Simulation summary

formula & space group & case & theory & remark & result & measured \\
\hline
rhombohedral scandium yttrium gallium nitride (Sc$_{2}$YGaN$_{4}$) & R3m, No. 160 & - & r²SCAN & - & volume per atom 11.7 Å³ per atom & - \\
hexagonal intermetallic Sc$_{2}$ZnAl$_{3}$ & P6$_{3}$/mmc, No. 194 & - & PET-OMAD-S (machine-learned potential) & - & VRH shear modulus G 55.32 GPa; polycrystalline Young's modulus (Hill) 135.6 GPa; single-crystal elastic constant C11 163.9 GPa; single-crystal elastic constant C12 39.10 GPa; single-crystal elastic constant C13 47.61 GPa; single-crystal elastic constant C33 146.1 GPa & - \\
tetragonal intermetallic Ag$_{2}$AuIn & P4/mmm, No. 123 & - & HISS & - & single-crystal elastic constant C13 83.39 GPa; single-crystal elastic constant C33 114.9 GPa; single-crystal elastic constant C44 35.88 GPa; Poisson's ratio ν$_{H}$ in the Hill approximation 0.413 & - \\
SnGe4 & R3m & -0.8% uniaxial strain along [0001] & r²SCAN & without LO-TO splitting & highest phonon wavenumber at q = 0 (without LO–TO splitting) 285 1/cm & - \\
tetragonal tungsten indium silicide (W$_{2}$InSi$_{3}$) & P4mm, No. 99 & - & PBEsol & without LO-TO splitting & highest phonon wavenumber at q = 0 (without LO–TO splitting) 425 1/cm & - \\
hexagonal HgO & - & +1.5% (11-20) biaxial strain & BLYP+D3(BJ) & - & volume per atom 17.5 Å³ per atom & unstrained HgO (Imm2): volume = 16.13 Å³/atom (diffraction) \\
tetragonal intermetallic Ba$_{3}$Zn & P4/mmm, No. 123 & - & r²SCAN & - & lattice parameter a 4.192 Å; c 11.22 Å; density ρ 4.022 g/cm³; average nearest-neighbor distance 3.688 Å; mean Ba–neighbor distance (12 nearest neighbors) 4.237 Å & - \\
Fe2Zn2OSe3 & C222 & - & HISS & - & magnetic moment 0.00 μB per atom & - \\
monoclinic SrCaLi$_{2}$HfSe$_{5}$ & Cm, No. 8 & - & BEEF-vdW & - & volume per atom 24.1 Å³ per atom & - \\
orthorhombic aluminum telluride (Al$_{2}$Te$_{5}$) & Cmc2$_{1}$, No. 36 & +1% (001) biaxial strain & r²SCANh+SOC & - & theoretical band gap 1.61 eV & - \\
monoclinic yttrium titanium nitride (YTiN$_{2}$) & C2/m, No. 12 & - & WC & - & DOS within ~0.4 eV of E$_{F}$ 0.337 states/eV per atom & - \\
wurtzite ZnS & - & -1% (10-10) biaxial strain & vdW-DF-cx & - & volume per atom 19.7 Å³ per atom & unstrained ZnS (P63mc): volume = 19.81 Å³/atom (diffraction) \\
Nb4Se3S & P-6m2 & at 15 GPa & PBEsol & - & theoretical band gap 0.00 eV & - \\
BaPdSbO₆ & P312, trigonal & - & r²SCAN+rVV10 & - & volume per atom 15.3 Å³ per atom & - \\
cubic silver cesium aluminum fluoride (AgCs$_{2}$AlF$_{6}$) & Fm-3m, No. 225 & lattice fixed to that of AgTl$_{2}$AlF$_{6}$ & LDA & - & theoretical direct band gap 3.275 eV & - \\
HfRhPt & P63/mmc & - & PBEsol & - & single-crystal elastic constant C33 405.4 GPa; single-crystal elastic constant C44 26.75 GPa; direction-averaged Drude plasma frequency 3.692 eV; ħω_p,ab 3.495 eV; ω$_{p}$ ∥ c 4.058 eV; direction-averaged ρλ 14.80 10⁻¹⁶ Ω m² & - \\
trigonal ordered Cd$_{0.75}$Mg$_{0.25}$S$_{0.5}$Te$_{0.5}$ & P3m1, No. 156 & at 6 GPa & HSE06 & - & lowest optical phonon frequency at Γ (imaginary shown as negative) 16.96 1/cm & - \\
orthorhombic tin germanide (SnGe$_{5}$) & Imm2, No. 44 & +3% (010) biaxial strain & PBEsol & without LO-TO splitting & highest phonon wavenumber at q = 0 (without LO–TO splitting) 261 1/cm & - \\
2H-InCuO$_{2}$ & P6$_{3}$/mmc, No. 194 & - & r²SCAN & - & theoretical band gap 0.67 eV & - \\
monoclinic lead cadmium sulfide (PbCd$_{3}$S$_{4}$) & Cm, No. 8 & +3% (100) biaxial strain & MACE-MPA-0 (machine-learned potential) & without LO-TO splitting & highest phonon wavenumber at q = 0 (without LO–TO splitting) 264 1/cm & - \\
tetragonal ordered Ga$_{0.2}$Al$_{0.8}$Sb & I-4m2, No. 119 & - & PBEsol & - & theoretical direct band gap 0.820 eV & Ga0.2Al0.8Sb (alloy, F-43m): band gap = 1.49 eV (300 K, cast ingot, p-type 8.6e17 to 2.8e18 cm-3, optical) \\
tetragonal intermetallic Sc$_{2}$TiZn & P4/mmm, No. 123 & - & r²SCAN+rVV10 & doubtful: it includes the strain energy of another functional's geometry & heat of formation -0.14 eV per atom & - \\
tetragonal ordered Cd$_{0.8}$Hg$_{0.2}$Se$_{0.2}$Te$_{0.8}$ & I-4, No. 82 & ε_[110] = -2.4%, uniaxial & HSE06 & without LO-TO splitting & highest phonon wavenumber at q = 0 (without LO–TO splitting) 172 1/cm & - \\
SnGe & F-43m & +1.5% biaxial strain in the (001) plane & r²SCAN & - & DOS within ~0.2 eV of E$_{F}$ 0.019 states/eV per atom; energy difference ΔE with respect to the unstrained lattice 3.683 meV/atom; mean in-plane stress (negative in compression) 1.340 GPa & - \\
cubic hafnium copper selenide (HfCu$_{3}$Se$_{4}$) & P-43m, No. 215 & - & PBEsol & - & heat of formation -0.51 eV per atom & - \\
monoclinic ruthenium germanide (Ru$_{5}$Ge) & P2/m, No. 10 & +2% [010] uniaxial strain, lateral dimensions fixed & HISS & - & DOS within ~0.2 eV of E$_{F}$ 0.651 states/eV per atom; energy difference ΔE with respect to the unstrained lattice 6.861 meV/atom; uniaxial stress (tension positive) 8.369 GPa & - \\
Zn2ZrO4 & Imma & - & HSE06 & - & theoretical band gap 3.89 eV & - \\
B2NP & Pmc21 & - & optB88-vdW & doubtful: it includes the strain energy of another functional's geometry & heat of formation -0.45 eV per atom & - \\
tetragonal InB$_{3}$As$_{4}$ & P-4m2, No. 115 & - & r²SCAN & - & heat of formation 0.06 eV per atom & - \\
orthorhombic ordered In$_{0.4}$Al$_{0.6}$As$_{0.6}$Sb$_{0.4}$ & Imm2, No. 44 & - & r²SCAN & - & lowest optical phonon frequency at Γ (imaginary shown as negative) 38.29 1/cm & - \\
trigonal ordered In$_{0.5}$Al$_{0.5}$Sb & P3m1, No. 156 & +3% (11-20) biaxial strain & HSE12s & - & theoretical direct band gap 0.492 eV & - \\
orthorhombic Ba$_{2}$SrSiCl$_{2}$ & Immm, No. 71 & - & optB88-vdW & - & heat of formation -1.62 eV per atom & - \\